VO2(B) (C2/m): calculated and measured properties

Density: calculated: r²SCAN+U 4.03 g/cm³; r²SCAN+U+rVV10 4.07 g/cm³; r²SCAN+rVV10 4.11 g/cm³; r²SCAN 4.07 g/cm³; PBEsol 4.145 g/cm³; r²SCANh 4.08 g/cm³; PBE 4.018 g/cm³; HSE06 4.07 g/cm³ | experiment: 4.05 g/cm³ (VO2(B))
Band gap: calculated: vdW-DF-cx 0.00 eV; LDA 0.00 eV; r²SCAN 0.00 eV; PW91 0.00 eV; RPBE 0.00 eV; revPBE 0.00 eV; r²SCAN+rVV10 0.00 eV; AM05 0.00 eV; LDA+U 0.00 eV; PBEsol 0.00 eV; HSE06 0.83 eV; PBE 0.00 eV; r²SCAN+D3(BJ)-ATM 0.00 eV; r²SCANh 0.37 eV | experiment: 0.6 eV (give or take 0.1, in a phase that strain holds, at an unstated temperature, by infrared spectroscopy and ellipsometry, on a twinned crystal)
Volume: calculated: r²SCAN+U+rVV10 11.29 Å³/atom; r²SCAN+rVV10 11.17 Å³/atom; MACE-MPA-0 (machine-learned potential) 12.04 Å³/atom; PBEsol 11.07 Å³/atom; LDA 10.83 Å³/atom; r²SCAN 11.27 Å³/atom; PET-OMat-S (machine-learned potential) 12.02 Å³/atom; PBE 11.42 Å³/atom; r²SCAN+U 11.38 Å³/atom; r²SCANh 11.26 Å³/atom; HSE06 11.28 Å³/atom | experiment: 11.42 Å³/atom (diffraction)